Computed values

DFT (r2SCAN) run on rhombohedral sodium yttrium chloride (Na3YCl6) (space group R-3), (11-20)-oriented surface, 3.5 Å film finished: E_vac − E_CBM = 1.67 eV
SCAN run on InN, (11-20) film, about 7 Å thick, with Ga for the outermost In finished: E_vac − E_CBM = 4.91 eV
rVV10 run on monoclinic Cl4 Mn1 Zn1 (space group C2/m), freestanding sheet, 1 layer finished: E_vac − E_CBM = 4.72 eV
PBE0@PBE run on monoclinic ordered In0.375Ga0.625Se (space group Cm), freestanding sheet, 2 layers (remark: doubtful) finished: E_vac − E_CBM = 3.66 eV
DFT (PBE) run on alpha-aluminium oxide, (10-11)-oriented surface, 6.0 Å film finished: E_vac − E_CBM = 3.21 eV; vs measured: Al2O3 (amorphous): electron affinity 3 eV
DFT (PBE) run on GaAlAsSb (space group P3m1), (11-20) surface, 4.2 Å film finished: E_vac − E_CBM = 3.76 eV
DFT-LDA run on 3R-molybdenum(IV) sulfide, freestanding sheet, 4 layers (remark: doubtful) finished: E_vac − E_CBM = 4.48 eV; vs measured: MoS2 (P63/mmc): electron affinity 4 eV
DFT (r2SCAN) run on trigonal Ca1 P2 Zn2 (space group P-3m1), (11-20)-oriented surface, 4.0 Å film finished: E_vac − E_CBM = 2.72 eV
DFT (r2SCAN) run on rhombohedral Al1 As5 Ga2 In2 (space group R3m), (11-20)-oriented surface, 4.2 Å film finished: E_vac − E_CBM = 3.59 eV
rev-vdW-DF2 run on orthorhombic germanium(II) sulfide (space group Pnma), freestanding sheet, 2 layers finished: E_vac − E_CBM = 3.71 eV; vs measured: GeS (Pnma): electron affinity 4.11 eV (photoemission ionisation energy minus band gap)
r²SCAN+D3(BJ) run on rhombohedral Al4 As1 P2 Sb1 (space group R3m), (11-20)-oriented surface, 10.1 Å film finished: E_vac − E_CBM = 4.52 eV
r²SCAN+rVV10 run on 2H-lead diiodide (space group P-3m1), freestanding sheet, 1 layer finished: E_vac − E_CBM = 3.64 eV
HSE06@PBE run on trigonal Cl5 I1 Mg3 (space group P31m), freestanding sheet, 1 layer finished: E_vac − E_CBM = 1.77 eV
SCAN run on β-tritin tetranitride, (0001)-oriented surface, 8.7 Å film finished: E_vac − E_CBM = 5.84 eV
HSE06@PBE run on orthorhombic Al1 Ga1 P3 Tl1 (space group Imm2), (010)-oriented surface, 4.0 Å film finished: E_vac − E_CBM = 3.62 eV
PBE0@PBE run on hexagonal lithium borocarbide (LiBC) (space group P63/mmc), (11-20)-oriented surface, 5.5 Å film finished: E_vac − E_CBM = 2.79 eV